{"formula": "Ga4N2PAs", "sg": "P3m1", "case": "+2.25% uniaxial strain along [0001], other dimensions held", "xc": "MACE-MPA-0 (machine-learned potential)", "strain energy per atom [meV atom⁻¹]": 4.175, "applied uniaxial stress (σ > 0 for tension) [GPa]": 3.456}
{"formula": "ZrTi3Si8", "sg": "No. 38", "case": "uniaxially strained by +0.8% along [010]", "xc": "PET-MAD-S 1.6 (machine-learned potential)", "volume per atom [Å³ per atom]": 14.9}
{"formula": "ZrMn2", "sg": "No. 194", "case": "at the lattice parameters of TiMn2", "xc": "PBEsol", "electronic density of states near the Fermi level (within about 0.4 eV) [states/eV per atom]": 1.254}
{"formula": "Cd3S2Se", "sg": "No. 156", "xc": "PBEsol", "calculated band gap [eV]": 0.54}
{"formula": "ε1-Cu3Ge", "sg": "Pmmn", "case": "+1.2% shear strain between [001] and [100]", "xc": "PBEsol", "electronic density of states near the Fermi level (within about 0.2 eV) [states/eV per atom]": 0.274, "strain energy per atom [meV atom⁻¹]": 0.318, "shear component of the stress tensor [GPa]": 0.660}
{"formula": "Hf3NbSi8", "sg": "No. 21", "xc": "r²SCAN", "electronic density of states near the Fermi level (within about 0.4 eV) [states/eV per atom]": 0.228}
{"formula": "Fe3Co2Ni", "sg": "Cmmm", "case": "+1% biaxial strain in the (001) plane", "xc": "PBE", "volume per atom [Å³ per atom]": 11.5}
{"formula": "As", "sg": "Cmce", "case": "+3% uniaxial strain along [001], other dimensions held", "xc": "r²SCAN", "electronic density of states near the Fermi level (within about 0.2 eV) [states/eV per atom]": 0.026}
{"formula": "In4Se3S", "case": "sheet", "xc": "PBE", "conduction-band effective mass [m_0]": 0.20}
{"formula": "δ-TaN", "sg": "Fm-3m", "xc": "r²SCAN", "electronic density of states near the Fermi level (within about 0.2 eV) [states/eV per atom]": 0.390, "mean Fermi velocity ⟨vF⟩ [10⁵ m/s]": 10.28}
{"formula": "AlMoCo6", "sg": "P4/mmm", "xc": "PBE", "remark": "doubtful: it includes the strain energy of another functional's geometry", "E_form [eV/atom]": -0.06}
{"formula": "ScAlO3", "sg": "R32", "case": "+2% uniaxial strain along [0001], other dimensions held", "xc": "PBEsol", "calculated band gap [eV]": 4.36}
{"formula": "HfSSe", "sg": "No. 164", "xc": "PBE+D3(BJ)", "remark": "doubtful", "volume per atom [Å³ per atom]": 22.9}
{"formula": "body-centered tetragonal indium", "case": "P = 2 GPa", "xc": "WC", "volume per atom [Å³ per atom]": 24.8, "experiment": "In (I4/mmm) at ambient pressure: volume = 26.02 Å³/atom (diffraction)"}
{"formula": "trigonal selenium", "sg": "No. 154", "case": "-2.25% strain along [11-20], no Poisson relaxation", "xc": "r²SCAN+rVV10", "remark": "doubtful", "reciprocal of the direction-averaged inverse hole effective mass [m_0]": 0.339, "experiment": "unstrained Se (trigonal, P3121): hole mass = 1.4 m_e (density-of-states)"}
{"formula": "YScGaN3", "sg": "No. 156", "case": "biaxial ε∥ = -1%, (0001) plane", "xc": "PET-OMAD-S (machine-learned potential)", "volume per atom [Å³ per atom]": 11.4}
{"formula": "Sn3GeSi2N8", "sg": "No. 5", "case": "uniaxially strained by +1.6% along [010]", "xc": "TPSS", "calculated lowest direct bandgap [eV]": 1.030}
{"formula": "CdHg4S5", "sg": "No. 119", "xc": "MACE-MPA-0+D3(BJ) (machine-learned potential)", "G_VRH [GPa]": 12.77, "modulus of elasticity (Hill average) [GPa]": 35.58, "elastic constant C11 [GPa]": 80.09, "elastic constant C12 [GPa]": 35.37, "elastic constant C13 [GPa]": 51.79, "elastic constant C33 [GPa]": 62.45}
{"formula": "LuGaPAs", "sg": "No. 25", "case": "biaxial ε∥ = +1.6%, (010) plane", "xc": "PBE0@PBE", "calculated lowest direct bandgap [eV]": 2.175}
{"formula": "Ti2CN", "sg": "No. 123", "xc": "PBE", "cell length a [Å]": 3.033, "unit cell dimension c [Å]": 4.288, "crystal density [g/cc]": 5.125, "average distance from each atom to its closest neighbor [Å]": 2.144, "d_min(Ti–first shell) [Å]": 2.144, "largest Ti–ligand distance in the first coordination shell [Å]": 2.145}
{"formula": "TaW2Co8Ni", "sg": "No. 25", "xc": "PBE", "electronic density of states near the Fermi level (within about 0.4 eV) [states/eV per atom]": 0.725, "spin polarization near the Fermi level [%]": -20.48, "largest on-site spin moment [Bohr magnetons]": 0.401}
{"formula": "Mg2Bi", "sg": "Fm-3m", "xc": "PBE", "volume per atom [Å³ per atom]": 30.3}
{"formula": "TaVN2", "sg": "P3m1", "xc": "PBE", "electronic density of states near the Fermi level (within about 0.2 eV) [states/eV per atom]": 0.465}
{"formula": "HgSnS2", "sg": "No. 187", "case": "at the lattice parameters of CdSnS2", "xc": "rev-vdW-DF2", "average distance from each atom to its closest neighbor [Å]": 2.565, "avg. NN distance at the Hg site (3 neighbors) [Å]": 2.442}